Simulation summary

Ga2InN2Sb (space group Cm, #8) by r²SCAN -> D(E) averaged from about 0.2 eV below to about 0.2 eV above E_F 0.260 states/eV per atom
Be2CdPbSe4 (space group I-4, #82) by r2SCAN+rVV10+SOC (remark: doubtful) -> average electron effective mass 0.60 m0
ZnGeN2 (space group R-3m) by GLLB-SC -> average electron effective mass 0.35 m0
Ca2AuAg (space group P4/mmm) by MACE-MPA-0 (machine-learned potential) (remark: without LO-TO splitting) -> highest-frequency Γ mode without LO–TO splitting 165 cm-1
Ti4RuPd (space group P4/mmm, #123) by HSE03 -> calculated energy gap 0.00 eV
A15 Nb3In, P = 3 GPa by AM05 -> average volume per atom 17.8 Å3/atom; vs experiment: Nb3In (Pm-3n) at ambient pressure: volume = 18.64 Å³/atom (diffraction)
tetrachlorostannane (space group P-43m, #215) by rev-vdW-DF2 -> lowest zone-center optical phonon frequency (negative if imaginary) 79.10 cm-1
dimagnesium germanide (space group P4/nmm, #129) by HSE06 (remark: doubtful: it includes the strain energy of another functional's geometry) -> enthalpy of formation -0.21 eV per atom; vs experiment: Mg2Ge (cubic, Fm-3m): formation enthalpy = -115.2 kJ/mol (298 K)